DFT results

compound	space group	case	functional	remark	calculated band gap [eV]	experimental value
monoclinic SnTi2O6	C2	-	HSE06+D3(BJ)-ATM	-	5.37	-
tetragonal ReMoO6	P4mm	-	WC	-	0.00	-
trigonal Ga5AlAs5Bi	P3m1	-	optB88-vdW	-	0.00	-
cubic Mg3ZnS4	Pm-3m	-2.25% biaxial strain in the (001) plane	LDA (VWN)	-	0.00	-
orthorhombic Cr2AlB2	Cmmm	-	LDA (VWN)	-	0.00	-
tetragonal ZrHfO4	P-4m2	at 9 GPa	HSE06@PBE	-	6.27	-
cubic tin(IV) sulfide	Fd-3m	+1.5% biaxial strain in the (001) plane	PBE	-	1.14	unstrained SnS2 (2H): band gap = 2.18 eV
Co3Pd2Ni3	Pm	+2% biaxial strain in the (001) plane, other dimensions held	PBE	-	0.00	-
beta-sodium disulfide	-	-	HSE06@PBE	-	2.36	-
hexagonal Ru5Pt	P-6m2	+1.5% biaxial strain in the (0001) plane	r2SCAN	-	0.00	-
trigonal Cd2HgS2Se	P3m1	-0.8% biaxial strain in the (0001) plane	PBE	doubtful: the gap is so narrow that the bands may be crossed or inverted	0.02	-
trigonal Ta2W2MoN5	P3m1	-	PBE	-	0.00	-
PBr3	P63	+1% biaxial strain in the (0001) plane	LDA	-	2.93	-
tetradymite-type Sb2SeTe2	R-3m	+0.75% shear strain between [11-20] and [0001]	PBE+D3(BJ)	-	0.00	unstrained Sb2SeTe2 (R-3m): band gap = 0.34 eV (296 K, optical transmission)
monoclinic Al4As3Sb	Cm	+4.5% biaxial strain in the (010) plane, other dimensions held	HSE06@PBE	-	1.05	-
orthorhombic Pb2Zr2Se3Te3	Amm2	-	r2SCAN+rVV10	-	0.00	-
orthorhombic Y3GeN3O2	Fmm2	+1.5% biaxial strain in the (001) plane, other dimensions held	HSE06@PBE	-	3.61	-
cubic MgMnBi	F-43m	-	PBEsol	-	0.00	-
LiSrGaP2	I-4m2	+2% uniaxial strain along [110]	WC	-	0.61	-
tetragonal PbSrTi2O6	P4/mmm	at 20 GPa	r2SCAN	-	1.74	Pb0.5Sr0.5TiO3 (alloy): optical gap = 3.55 eV (film)
trigonal GaAl5P3As3	P3m1	at 1 GPa	r2SCANh	-	2.13	-
orthorhombic In2AlPSb2	Imm2	-	TPSS	-	0.23	-
SnSSe	-	freestanding sheet, -1.6% biaxial strain in its plane	PBE	-	0.84	-
vacancy-ordered double perovskite Cs2TeCl6	Fm-3m	at 1 GPa	PBEsol	-	2.43	Cs2TeCl6 (Fm-3m) at ambient pressure: optical gap = 2.51 eV (powder, optical absorption edge)
monoclinic Bi3V3N8	Pm	+2.4% uniaxial strain along [100]	PBE	-	0.77	-
orthorhombic TaCl2I2	Immm	+2.25% shear strain between [010] and [100]	r2SCAN+D3(BJ)	-	1.36	-
monoclinic AgInCuSn	Pm	at 2 GPa	PBEsol+D3(BJ)	-	0.00	-
Mo2S3Se	P21/m	-2.4% biaxial strain in the (001) plane	HSE06@PBE	-	1.40	Mo2S3Se (alloy, P63/mmc): optical gap = 1.79 eV (1 layer, photoluminescence)
orthorhombic GaAlNAs	Pmm2	-1% uniaxial strain along [001]	SCAN	-	0.00	-
Ge	P43212	+0.75% uniaxial strain along [110]	HSE06	doubtful: the step to a band edge, which was taken from another method's bands, may not hold here	0.68	-
orthorhombic Pb2ScVO6	Amm2	-	PBEsol	-	1.98	-
rhombohedral MgAl2SnO6	R32	-	HSEsol	-	3.22	-